Simulation summary

Cd₇ZnSeTe₇ (R3m, no. 160), biaxial ε∥ = -1%, (0001) plane / SG4 / computed band gap: 0.38 eV
Mg₅ZnSe₃Te₃ (P3m1, no. 156) / HSE06 (remark: doubtful: it includes the strain energy of another functional's geometry) / energy of formation: -1.13 eV per atom
Fe5Co4Pt (P4/mmm) / GGA-PBEsol / net moment: 2.08 μB per atom
C5H5N3O (P-1) / HSE06+D3 / mean electron mass: 2.01 electron masses
RuCo₂NiPtAl₅ (Amm2, no. 38) / HSE06 / volume: 12.4 Å³ per atom
Au₃Ge (Pmmn, no. 59) / rMS-RPBEl / density of states within about 0.2 eV of the Fermi level: 0.278 states/eV per atom
MgPdAu₆ (I4/mmm, no. 139), biaxial ε∥ = -2.4%, (001) plane / LDA / density of states within about 0.2 eV of the Fermi level: 0.286 states/eV per atom
PtS (P4₂/m, no. 84), under +1.5% shear between [100] and [001] / GGA-PBEsol / computed smallest direct gap: 0.303 eV [measured: unstrained PtS (tetragonal, B17, P42/mmc): optical gap 0.8 eV (polycrystal)]
cubic Mg₂Si, ε_[111] = +0.8%, uniaxial / r²SCAN / lowest optical phonon at the zone centre (negative if imaginary): 263.0 cm⁻¹
SrCd₅Se₆ (C2/m, no. 12) / vdW-DF2 (remark: doubtful: it includes the strain energy of another functional's geometry) / energy of formation: -0.78 eV per atom
HgIrF₆ (R3̄, no. 148) / TM / net moment: 0.12 μB per atom
MnAuLi (I4mm, no. 107) / PET-OMat-S (machine-learned potential) / elastic constant C44: 41.67 GPa / Poisson's ratio (Hill average): 0.344
PtTe₂ (P2₁/c, no. 14) / vdW-DF3-opt2 / volume: 25.3 Å³ per atom [measured: PtTe2 (P-3m1): volume 24.43 Å³/atom (diffraction)]
Mn₂Pt₂PdNi (P4mm, no. 99) / LDA (remark: doubtful: it relaxed to a cell whose proportions differ from the given one's by over 8%) / volume: 12.6 Å³ per atom
GdZnSi (P6̄m2, no. 187) / HISS / net moment: 2.43 μB per atom
Cs₃Ag₂I (P4/mmm, no. 123), ε_[100] = +1.5%, uniaxial / r²SCAN / volume: 46.4 Å³ per atom